Computed values

B3LYP predicts that monoclinic NaGeTaO₅ in No. 15 has a mean atomic volume of 13.4 Å³/atom. As measured, it has a volume of 12.75 Å³/atom (diffraction). r2SCAN predicts that Mo6Os7Pt2N3 in Cm has a ΔHf of -0.22 eV/atom. r2SCAN gives rhombohedral Mg₃Sc₂Al₈Te₈S₁₀ in No. 166 an ε∞ (r2SCAN) of 6.11. r2SCAN predicts that monoclinic AgScInO₃(OH) in No. 11 has a shear modulus of elasticity of 36 GPa and a tensile modulus of 96 GPa.